DFT results

compound  space group  case  functional  remark  result  experiment
rhombohedral intermetallic Y<sub>3</sub>Pd<sub>4</sub>  R-3, No. 148  at p = 1 GPa  GGA-PBE  -  length of lattice vector a 13.22 angstrom; lattice constant c 5.748 angstrom; calculated density 7.933 g/cm3; average nearest-neighbor distance 2.863 angstrom; shortest Y–X distance (X in the first shell) 2.861 angstrom; maximum distance from Y to its first-shell neighbors 3.472 angstrom  -
tetragonal ordered K<sub>3</sub>OBr<sub>0.5</sub>I<sub>0.5</sub>  P4/mmm, No. 123  -  SevenNet-0 (machine-learned potential)  -  frequency of the lowest Γ-point optical mode (negative values denote imaginary frequencies) 38.54 cm^-1  -
rhombohedral intermetallic HgIn  R-3m, No. 166  (0001) in-plane biaxial strain of +1.2%  r²SCAN  doubtful: the k-mesh, or the interpolation on it, may be too coarse  volume per atom 25.9 A^3/atom  unstrained HgIn (R-3m): volume = 24.25 Å³/atom (diffraction)
Ta2Nb3P5  P-6m2  -  GGA-PBEsol  -  heat of formation -1.06 eV/atom  -